Computed values

Calculations on Al4ZnAs4S (space group R3m) (+1.6% isotropic strain within the (0001) plane) with hybrid DFT (HSE06) yield a calculated smallest valence-to-conduction band gap at the same k-point of 2.271 eV. Calculations on 3R-MoSe2 (+1.2% isotropic strain within the (0001) plane) with GFN1-xTB (tight binding) (remark: doubtful: it relaxed to a cell whose proportions differ from the given one's by over 8%) yield a calculated smallest valence-to-conduction band gap at the same k-point of 1.092 eV. In the lab, unstrained MoSe2 (2H, P63/mmc) shows a smallest direct gap of 1.6 eV. With hybrid DFT (HSE06), we obtain for Sn2Pb3BeTe6 (space group C2/m) a calculated smallest valence-to-conduction band gap at the same k-point of 0.555 eV and a harmonic mean of the directional hole effective masses of 0.223 m_e. Calculations on MgGa2SiN4 (space group I-42m) with TASK yield a calculated smallest valence-to-conduction band gap at the same k-point of 4.291 eV. Calculations on RbKCaSnO4 (space group P2/m) (+3% biaxial strain in the (001) plane, other dimensions held) with HISS yield a calculated smallest valence-to-conduction band gap at the same k-point of 4.349 eV. With hybrid DFT (HSE06), we obtain for GeTe2 (space group Fdd2) (+3% isotropic strain within the (001) plane) a calculated smallest valence-to-conduction band gap at the same k-point of 1.472 eV. With hybrid DFT (HSE06), we obtain for HgCu2GeSe2Te2 (space group Fmm2) (remark: doubtful) a calculated smallest valence-to-conduction band gap at the same k-point of 0.312 eV. With DSH, we obtain for zincblende MgTe (+1.6% biaxial strain parallel to (001), zero out-of-plane strain) a calculated smallest valence-to-conduction band gap at the same k-point of 3.551 eV. Experiment gives unstrained MgTe (F-43m) a band gap of 3.6 eV. With hybrid DFT (HSE06), we obtain for PbCaO2S (space group P4mm) (remark: doubtful) a calculated smallest valence-to-conduction band gap at the same k-point of 0.457 eV. With evGW0@r2SCAN, we obtain for AlScN2 (space group P3m1) (P = 7.5 GPa) a calculated smallest valence-to-conduction band gap at the same k-point of 4.989 eV. With DD-RSH-CAM, we obtain for C2ClNO (space group P-1) (P = 1.5 GPa) a calculated smallest valence-to-conduction band gap at the same k-point of 7.119 eV. Calculations on AuCsH2 (space group R-3m) with hybrid DFT (HSE06) yield a calculated smallest valence-to-conduction band gap at the same k-point of 4.356 eV. Calculations on Zn3HgS4 (space group Cm) (P = 1 GPa) with r2SCANh yield a calculated smallest valence-to-conduction band gap at the same k-point of 2.258 eV. Calculations on AgLiF2 (space group P63/mmc) with r2SCAN+D4 yield a calculated smallest valence-to-conduction band gap at the same k-point of 2.627 eV. With DFT (LDA), we obtain for AlAgSe2 (space group P3m1) a calculated smallest valence-to-conduction band gap at the same k-point of 0.810 eV. In experiments on AlAgSe2 (chalcopyrite, I-42d), the band gap is 2.55 eV. With GW (G0W0 from r2SCAN), we obtain for HfBi2CaO6 (space group R3) (-3.6% isotropic strain within the (0001) plane) a calculated smallest valence-to-conduction band gap at the same k-point of 4.441 eV. With TASK, we obtain for IrKS2 (space group R3m) a calculated smallest valence-to-conduction band gap at the same k-point of 2.063 eV. With hybrid DFT (HSE06), we obtain for zircon-type VLuO4 (space group I41/amd) (+1.6% isotropic strain within the (001) plane) a calculated smallest valence-to-conduction band gap at the same k-point of 4.618 eV, a strain-induced change in total energy of 5.011 meV/atom and a mean in-plane normal stress in the tension-positive convention of 3.773 GPa. As measured, unstrained VLuO4 (I41/amd) has a band gap of 3.8 eV (single crystal). With hybrid DFT (HSE06), we obtain for rock-salt CaO (space group Fm-3m) a calculated smallest valence-to-conduction band gap at the same k-point of 5.740 eV. When it is measured, the smallest direct gap is 6.88 eV (NaCl type, single crystal, 2 K, direct gap at X point). With rev-vdW-DF2, we obtain for GaIn2NaI4 (space group P2/m) (+1.5% uniaxial deformation along [001]) a calculated smallest valence-to-conduction band gap at the same k-point of 1.405 eV. Calculations on AlGa3PAs3 (space group Pmm2) with revM06 yield a calculated smallest valence-to-conduction band gap at the same k-point of 3.279 eV. Calculations on CaSnSi2O7 (space group C2) with DD-RSH-CAM yield a calculated smallest valence-to-conduction band gap at the same k-point of 7.781 eV. With evGW0@r2SCAN, we obtain for SnK2Br4 (space group C2/m) a calculated smallest valence-to-conduction band gap at the same k-point of 4.366 eV. Calculations on AlB2N3 (space group Imm2) with hybrid DFT (HSE06) yield a calculated smallest valence-to-conduction band gap at the same k-point of 4.757 eV.